Simulation summary

Q: What does PBE+D3(BJ) give for Sn2PtSe6 (P-3m1, no. 164) (+1.2% uniaxial strain along [11-20])?
A: The volume is 23.5 Å³ per atom.

Q: What does DFT (PBEsol) give for TmZrSb (I4/mmm, no. 139)?
A: The volume is 24.8 Å³ per atom.

Task: estimate the GFN1-xTB (tight binding) result for Mo3ReS8 (P-6m2) (remark: doubtful: it relaxed to a cell whose proportions differ from the given one's by over 8%; without LO-TO splitting).
Answer: highest zone-center phonon 403 cm⁻¹

Q: What does PBE+U give for CdMnSiO5 (C2/c)?
A: The largest spin moment on one atom is 3.130 μB.

Task: estimate the PBE+D3(BJ) result for TaMo3S8 (P-6m2, no. 187) (+4.5% uniaxial strain along [0001]).
Answer: density of states within about 0.4 eV of the Fermi level 0.174 states/eV per atom, energy relative to the unstrained cell 5.443 meV/atom and uniaxial stress, positive in tension 1.915 GPa

Q: What does DFT (PBEsol) give for Ca2TiSnO6 (P4/mmm, no. 123) (on the lattice of Pb2TiSnO6) (remark: doubtful)?
A: The electron effective mass is 0.66 electron masses.

Q: What does DFT (PBE) give for ZrTiSe4 (I-4m2)?
A: The density of states within about 0.2 eV of the Fermi level is 0.245 states/eV per atom.

Q: What does DFT (PBEsol) give for Li3Ag3Sn2 (Pmm2, no. 25) (+1% biaxial strain in the (001) plane)?
A: The density of states within about 0.2 eV of the Fermi level is 0.250 states/eV per atom, the energy relative to the unstrained cell is 0.884 meV/atom and the mean in-plane stress, positive in tension is 1.012 GPa.

Q: What does rev-vdW-DF2 give for WB4 (Immm, no. 71) (+1.5% biaxial strain in the (001) plane)?
A: The density of states within about 0.2 eV of the Fermi level is 0.086 states/eV per atom.

Task: estimate the DFT-LDA result for Co2NiSi6 (I4/mmm, no. 139) (-1% uniaxial strain along [100]).
Answer: volume 12.2 Å³ per atom

Task: estimate the MACE-MPA-0 (machine-learned potential) result for GeSiO4 (Cmmm) (+1% uniaxial strain along [100]).
Answer: energy relative to the unstrained cell 1.209 meV/atom and uniaxial stress, positive in tension 4.329 GPa

Q: What does EAM (force field) give for Fe4PtNi3 (Cmmm, no. 65) (-1% uniaxial strain along [010])?
A: The volume is 11.4 Å³ per atom.

Q: What does DFT (PBEsol) give for Mn2CoNi (P4/mmm, no. 123) (+1.2% shear strain between [100] and [001])?
A: The mean distance to the nearest neighbour is 2.448 Å, the shortest distance from Ni to its first shell of neighbours is 2.468 Å and the longest distance from Ni to its first shell of neighbours is 2.488 Å.

Task: estimate the DFT (r2SCAN) result for Sc2InN3 (P-3m1, no. 164) (+2% biaxial strain in the (10-10) plane, other dimensions held) (remark: without LO-TO splitting).
Answer: highest zone-center phonon 621 cm⁻¹

Q: What does PBE+D3(BJ) give for CdHgZn2Te4 (Cm, no. 8) (+2% uniaxial strain along [010])?
A: The electron effective mass is 0.04 electron masses.

Task: estimate the DFT (PBE) result for MgCd2O3 (P3m1).
Answer: density 5.330 g/cm³, mean distance to the nearest neighbour 2.105 Å, lattice constant a 3.515 Å, lattice constant c 17.31 Å and mean distance from the Cd site to its 4 nearest neighbours 2.208 Å

Q: What does DFT (PBE) give for LiBiO3 (R-3c, no. 167) (+2% biaxial strain in the (0001) plane)?
A: The volume is 12.7 Å³ per atom.

Q: What does DFT (PBE) give for Mn3AlC (Pm-3m)?
A: The magnetic moment is 0.74 μB per atom.
Experiment gives it a saturation moment per atom of 0.726 μB (powder, 77 K, Faraday balance).

Task: estimate the PET-MAD-S 1.6 (machine-learned potential) result for Pb4SnS3Te2 (I4mm, no. 107) (-2% uniaxial strain along [110]).
Answer: volume 29.5 Å³ per atom

Q: What does r2SCAN+D3(BJ) give for trigonal Se (P3221, no. 154) (-0.8% uniaxial strain along [11-20])?
A: The computed smallest direct gap is 0.642 eV.
Experimentally, unstrained Se (P3221) has a smallest direct gap of 1.95 eV (at an unstated temperature).

Task: estimate the DFT (PBE) result for Zn6STe5 (Cm, no. 8) (+1% biaxial strain in the (010) plane).
Answer: volume 28.0 Å³ per atom

Task: estimate the DFT (r2SCAN) result for purple plague (AuAl2) (Fm-3m).
Answer: volume 18.1 Å³ per atom
As measured, AuAl2 (Fm-3m) has a volume of 18.00 Å³/atom (diffraction).

Task: estimate the WC result for BaCd2P2 (P-3m1).
Answer: electron effective mass 0.06 electron masses

Task: estimate the DFT (PBEsol) result for NaNbO3 (Pnma) (remark: without LO-TO splitting).
Answer: highest zone-center phonon 899 cm⁻¹